First-principles data

formula  space group  case  theory  remark  result  lab value
InGa4P3As2  Cm  neutral In_Ga (site 2 of 4), 30-atom supercell  DFT-PBE  -  calculated energy gap between occupied and unoccupied states 0.140 eV  -
WSn2 (0001) surface  P6_222  film 10.0 angstroms in thickness  PBEsol+SOC  doubtful: it includes the strain energy of another functional's geometry  surface energy per unit area 1.04 J/m^2  -
Sc2AlN3  P-3m1  -  PET-OMAD-S+D3(BJ) (machine-learned potential)  -  atomic volume 10.0 Å³ per atom  -
SrCu2As2 (100) surface  I4/mmm  film 4.1 angstroms in thickness  DFT-r2SCAN  -  surface energy per unit area 0.87 J/m^2  -
IrPtGeSi (010) surface  Pmc2_1  film 6.1 angstroms in thickness  r²SCAN+SOC  -  E_vac − EF 4.88 eV  -
1T-TaSe2  -  nanosheet, 3-layer stack  optB88-vdW  -  density of electronic states g(E) within roughly 0.2 eV on either side of the Fermi level 0.581 states/eV per atom  -
WMoS2Te2  P3m1  Nb_W, 1/4 substitution  DFT-PBE  doubtful: it includes the strain energy of another functional's geometry  ΔE_sub -1.19 eV  -
Hf3P2  Pnma  -  DFT-PBEsol  -  density of electronic states g(E) within roughly 0.4 eV on either side of the Fermi level 0.442 states/eV per atom  -
VFe  Pm-3m  -  DFT-PBEsol  -  atomic volume 11.4 Å³ per atom  volume 12.32 Å³/atom (diffraction)
CoAuAs2S2  P21  (100) surface, 17.6 Å film  DFT-PBEsol  -  E_vac − EF 4.73 eV  -
HfZrGe2Si2N8  Pm  -  PET-OMat-S+D3(BJ) (machine-learned potential)  -  formation energy from the elements -0.88 eV/atom  -
ZrTa4C5  R-3m  neutral C vacancy (site 2 of 3), 40-atom cell, from the pure elements  DFT-r2SCAN  -  defect formation energy 1.38 eV  -